crystal; space group; system; functional; remark; result; experimental value
TiMoS4; P-6m2; -; DFT (PBE); doubtful; density of states within about 0.4 eV of the Fermi level 0.205 states/eV per atom; -
InSb; -; (110) slab, thickness ≈ 12 Å; DFT (r2SCAN); -; electron affinity 3.98 eV; -
Co2NiS4; No. 141; Co_{i}⁰, pure-element reservoirs, 28-atom supercell; MACE-MPA-0 (machine-learned potential); -; defect formation energy 0.55 eV; -
In2NAs; No. 160; Vac_{As}⁰, cell size N_atoms = 52; DFT (r2SCAN); -; density of states within about 0.4 eV of the Fermi level 0.128 states/eV per atom; -
ordered In0.5Ga0.5Se0.75Te0.25; No. 1; Se_{Te}⁰, biaxial ε_∥ = +1%, (100) plane in the ordered lattice's basis, cell size 32 atoms, μ_i at pure-element values; PET-OMat-S+D3(BJ) (machine-learned potential); -; defect formation energy -0.43 eV; -
(100) CsCNS surface; No. 62; t_film = 4.1 Å; DFT (PBE); -; surface energy 0.07 J/m2; -
PdBi; No. 194; -; PW91; doubtful: it includes the strain energy of another functional's geometry; energy of formation -0.28 eV/atom; -
α-quartz SiO2; -; -; DFT (PBEsol); -; volume 12.9 Å³/atom; volume = 12.54 Å³/atom (diffraction)
GeSSe; No. 10; -; PBE+D3(BJ); doubtful; density of states within about 0.2 eV of the Fermi level 0.121 states/eV per atom; -
LuYPCl; R3m; (11-20) surface, 3.9 Å film; DFT (PBEsol); -; "mean distance to the nearest neighbour 2.587 Å; distance between the film's outermost nuclei 2.774 Å; shortest distance between two atoms 2.562 Å"; -
ThCr2Si2-type Pd2LaAs2; -; -; DFT (PBE); -; volume 20.0 Å³/atom; -
SC16 GaAs; Pa-3; (110) surface, 12.2 Å film; DFT (r2SCAN); -; ionization energy 4.81 eV; GaAs (F-43m): ionisation energy = 5.47 eV ((110) face, 300 K, photoelectric threshold)
ordered Mg0.5Zn0.5Te; No. 115; Ag_{Zn}, 1 out of 8; AM05; -; "theoretical widest gap near the Fermi level 1.711 eV; theoretical gap between filled and empty levels 0.000 eV"; -
(010) IrTiO4 surface; No. 65; t_film = 6.4 Å; DFT (r2SCAN); -; surface energy 1.03 J/m2; -
(11-20) AlInSe3 surface; No. 161; t_film = 13.3 Å; DFT (PBE); -; theoretical smallest direct gap 0.892 eV; -
post-perovskite IrCaO3; -; Ta_{Ir}, 1 out of 6; DFT (PBE); -; "density of states within about 0.4 eV of the Fermi level 0.369 states/eV per atom; spin polarisation near the Fermi level -14.51 %; largest spin moment on one atom 0.519 μB"; -
epsilon-InSe; No. 187; atomically thin sheet, 1-layer; vdW-DF2; -; electron affinity 4.51 eV; InSe (layered, R3m): electron affinity = 4.45 eV (few layers)
rock-salt ZrN; Fm-3m; (110) surface, 8.1 Å film; DFT (PBEsol); -; density of states within about 0.2 eV of the Fermi level 0.534 states/eV per atom; -
(100) Al4CuRu surface; No. 129; t_film = 4.1 Å; r2SCAN+SOC; -; density of states within about 0.2 eV of the Fermi level 0.543 states/eV per atom; -
double perovskite TiLa2MgO6; -; -; MACE-MPA-0 (machine-learned potential); -; volume 12.5 Å³/atom; volume = 12.10 Å³/atom (diffraction)
(0001) hcp Zn surface; No. 194; t_film = 21.6 Å; DFT (r2SCAN); -; work function 4.23 eV; work function = 4.26 eV ((0001) face, photoelectric)
PtGe2; Pnnm; neutral Pt-on-Ge antisite, 24-atom cell; WC; -; density of states within about 0.4 eV of the Fermi level 0.410 states/eV per atom; -
SnZrS4; No. 164; vanadium dopant on a Zr site, 1 out of 4; optB88-vdW+U; -; "net spin moment of the cell 1.002 μB; largest spin moment on one atom 1.618 μB"; -
Cr3Si-type AlMo3; -; Al_{Mo}⁰, 32-atom simulation cell, Al-rich chemical potentials; DFT (PBE); -; defect formation energy 0.53 eV; -